Task: estimate the DFT (r2SCAN) result for Y2TeO6 (P4_2/mnm).
Answer: magnetic moment 0.0 μB/atom

Q: What does DFT (r2SCAN) give for Hf3CO (R3m)?
A: The magnetic moment is 0.0 μB/atom.

In the lab, InMnNi2 (Fm-3m) shows a saturation moment per atom of 1.1 μB.
Task: estimate the DFT (r2SCAN) result for InMnNi2 (Fm-3m).
Answer: magnetic moment 1.2 μB/atom

Q: What does DFT (r2SCAN) give for Zr2Be3O7 (P-42_1m)?
A: The magnetic moment is 0.0 μB/atom.

Q: What does DFT (r2SCAN) give for AlCu8 (P-31m)?
A: The magnetic moment is 0.0 μB/atom.

Task: estimate the r2SCAN+rVV10 result for rhombohedral Sb2Te3.
Answer: magnetic moment 0.0 μB/atom

Task: estimate the r2SCAN+rVV10 result for Ga3Ni4Sb (Im-3m).
Answer: magnetic moment 0.0 μB/atom

Task: estimate the r2SCAN+rVV10 result for SnTiS2 (P-3m1).
Answer: magnetic moment 0.0 μB/atom

Task: estimate the DFT (r2SCAN) result for GaNaSe2 (I-42d).
Answer: magnetic moment 0.0 μB/atom

Q: What does DFT (r2SCAN) give for VTi8B18 (P6/mmm)?
A: The magnetic moment is 0.0 μB/atom.

Task: estimate the DFT (r2SCAN) result for H3O5LiS (Pna2_1).
Answer: magnetic moment 0.0 μB/atom

Q: What does r2SCANh give for Na3PtO4 (P2/c)?
A: The magnetic moment is 0.0 μB/atom.

Q: What does r2SCANh give for AgSrAs (P6_3/mmc)?
A: The magnetic moment is 0.0 μB/atom.

Task: estimate the DFT (r2SCAN) result for Nb2Zr2C3 (C2/m).
Answer: magnetic moment 0.0 μB/atom

Task: estimate the DFT (r2SCAN) result for CaAgHgScO4 (P2/m).
Answer: magnetic moment 0.0 μB/atom

Task: estimate the hybrid DFT (HSE06) result for Sn2Ca3O7 (Cmc2_1).
Answer: magnetic moment 0.0 μB/atom

Q: What does DFT (r2SCAN) give for Zr2Li6O7 (C2/c)?
A: The magnetic moment is 0.0 μB/atom.

Q: What does HSE06+D3 give for SrCsSb (Pnma)?
A: The magnetic moment is 0.0 μB/atom.

Q: What does r2SCAN+rVV10 give for Pb2Se3 (C2/m)?
A: The magnetic moment is 0.0 μB/atom.

Task: estimate the r2SCAN+rVV10 result for PtEr6Br10 (P-1) (remark: 4f moments left out).
Answer: magnetic moment 0.0 μB/atom

Task: estimate the r2SCAN+rVV10 result for Hg3Cd8MoTe8Se4 (Cm) (remark: the magnetic order is undecided).
Answer: magnetic moment 0.2 μB/atom

Task: estimate the DFT (r2SCAN) result for Hf3Mg2Li2N6 (P3m1).
Answer: magnetic moment 0.0 μB/atom

Q: What does DFT (r2SCAN) give for Ta4Mg5O15 (P3)?
A: The magnetic moment is 0.0 μB/atom.

Task: estimate the r2SCAN+rVV10 result for C4HB3N3 (R-3m).
Answer: magnetic moment 0.0 μB/atom

Task: estimate the hybrid DFT (HSE06) result for Zn4PS2Cl (I-4).
Answer: magnetic moment 0.0 μB/atom

Q: What does DFT (r2SCAN) give for MoBeN2 (R3m)?
A: The magnetic moment is 0.0 μB/atom.

Task: estimate the r2SCAN+rVV10 result for AlZn12Mg3OF31 (Cm).
Answer: magnetic moment 0.0 μB/atom

Experiment gives Mn2Y2O7 (Fd-3m) a saturation moment per atom of 0.4818 μB (powder, 5 K, magnetization versus field).
Q: What does hybrid DFT (HSE06) give for pyrochlore Mn2Y2O7?
A: The magnetic moment is 0.5 μB/atom.

Task: estimate the DFT (r2SCAN) result for La2OSeF2 (P6_3/m).
Answer: magnetic moment 0.0 μB/atom

Q: What does r2SCAN+rVV10 give for Sn4Cu5Sb2 (P-3m1)?
A: The magnetic moment is 0.0 μB/atom.

Q: What does r2SCAN+U give for Mg36La2O39 (P-4m2)?
A: The magnetic moment is 0.0 μB/atom.

Task: estimate the r2SCAN+rVV10 result for PdRa2O3 (Immm).
Answer: magnetic moment 0.0 μB/atom